Calculations on hexagonal InSc3 in P63/mmc, hexagonal with r²SCAN yield a lattice parameter a of 6.402 Å and a c lattice constant of 5.215 Å. Experimentally, it has a = 6.42, c = 5.18 Å (X-ray diffraction).

With BLYP, we obtain for Pt in Fm-3m, cubic a lattice parameter a of 4.052 Å. When Pt (Fm-3m) is measured, a = 3.92 Å (cubic).

With r2SCAN+D3, we obtain for type-a CuKF3 a lattice parameter a of 5.789 Å and a c lattice constant of 7.796 Å. When it is measured, a = 5.855, c = 7.85 Å (tetragonal distorted perovskite, 298 K, larger tetragonal cell, X-ray powder diffraction).

With r2SCAN+D3, we obtain for zincochromite (Cr2ZnO4) a lattice parameter a of 8.294 Å. Experiment gives Cr2ZnO4 (Fd-3m) a = 8.327 Å (spinel, X-ray diffraction).